marcasite-type ruthenium diantimonide (space group Pnnm, #58)
functional: r²SCAN+rVV10, corrected for spin-orbit coupling
formation energy per atom: -0.3 eV/atom
experimental value: formation enthalpy = -50.39 kJ/mol (powder, high-temperature direct synthesis calorimetry)

Ba2TiO4 (space group P21/c)
functional: PBE0
theoretical E_g: 6.5 eV

ferroelectric sodium nitrite
functional: RPBE, Reuss's bound, as under hydrostatic pressure
bulk elastic modulus: 18 GPa
experimental value: bulk modulus = 21.9 GPa (single crystal, diamond-anvil single-crystal XRD)

wurtzite BeO (space group P63mc)
functional: DFT-r2SCAN
bulk elastic modulus: 225 GPa
experimental value: bulk modulus = 224.4 GPa

Ba5(BO3)3F (space group Pnma)
functional: MS2
formation energy per atom: -3.0 eV/atom

CuCd(SeO3)2 (space group P21/c, #14)
functional: BEEF-vdW
formation energy per atom: -0.8 eV/atom

KNbO3 (space group Pm-3m)
functional: DFT-r2SCAN
orientation-averaged shear modulus G: 125 GPa
aggregate Young's modulus: 310 GPa
ν (polycrystalline): 0.236
C11: 425 GPa
C12: 80.8 GPa
C13: 80.8 GPa
experimental value: C11 = 255 GPa (cubic perovskite), C12 = 80 GPa (cubic perovskite)

orthorhombic heptachromium tricarbide
functional: DFT-HSE06
volume: 11 Å3/atom
experimental value: volume = 9.63 Å³/atom (diffraction)